Calculations on YSc2InN4 [I4/mmm] (under uniaxial strain of +1% in the [110] direction) with HSE06 hybrid DFT yield a computed lowest direct bandgap of 1.743 eV.
With r2SCAN meta-GGA, we obtain for Cd3Zn3S2Se4 [P3m1] (+0.8% uniaxial strain along [1-100]) a computed lowest direct bandgap of 1.264 eV.
Calculations on half-Heusler ZrPdSn with TASK yield a computed lowest direct bandgap of 1.530 eV.
Experimentally, Bi2S3 (Pnma) has a smallest direct gap of 1.7 eV (electrodeposited film). Calculations on bismuthinite (Bi2S3) [Pnma] (+0.75% biaxial strain in the (100) plane) with sX-LDA yield a computed lowest direct bandgap of 1.706 eV.
Calculations on NaICl2 [C2/c] (+1% biaxial strain in the (001) plane) with HSE06 hybrid DFT yield a computed lowest direct bandgap of 2.767 eV, an energy difference ΔE with respect to the unstrained lattice of 0.212 meV/atom and a mean in-plane stress (negative in compression) of 0.116 GPa.
With RS-DDH, we obtain for ordered In0.25Ga0.25Al0.5N [R-3m] a computed lowest direct bandgap of 3.893 eV.
Experiment gives ScVO4 (I41/amd) at ambient pressure an optical gap of 3.49 eV (77 K, lowest band of the luminescence excitation spectrum). With HSE06 hybrid DFT, we obtain for zircon-type ScVO4 (at a pressure of 6 GPa) a computed lowest direct bandgap of 4.297 eV.
With HSEsol, we obtain for BAl4Sb5 [I-4] a computed lowest direct bandgap of 2.068 eV.
With DD-RSH-CAM, we obtain for Tl2ZrBr5I [I4mm] a computed lowest direct bandgap of 4.463 eV.
Calculations on palmierite-type Ba3Nb2O8 [R-3m] (-3% (10-10) biaxial strain, out-of-plane dimension fixed) with DFT (PBEsol) yield a computed lowest direct bandgap of 4.830 eV.
Calculations on ordered Sc0.5Ga0.25Al0.25N [P4/mmm] (at a pressure of 3 GPa) with HSE12 yield a computed lowest direct bandgap of 2.284 eV.
As measured, LiNbO3 (R3c) has a smallest direct gap of 3.8 eV (single crystal, optical absorption). Calculations on ilmenite-type LiNbO3 with HISS yield a computed lowest direct bandgap of 6.458 eV.
Calculations on Rb2BiSbO4 [C2] with r2SCAN+SOC yield a computed lowest direct bandgap of 2.241 eV.
With evGW0@PBEsol, we obtain for MgZn3S2Se2 [Amm2] a computed lowest direct bandgap of 3.100 eV.
Calculations on ordered CsLaZn0.5Cd0.5Te3 [Amm2] with DFT (PBEsol) yield a computed lowest direct bandgap of 1.595 eV.
Measurements on MgSiN2 (Pna21) find a smallest direct gap of 6.35 eV (film, optical transmittance). With MS0, we obtain for β-NaFeO2-type MgSiN2 (+1.6% (001) biaxial strain, out-of-plane dimension fixed) a computed lowest direct bandgap of 4.985 eV.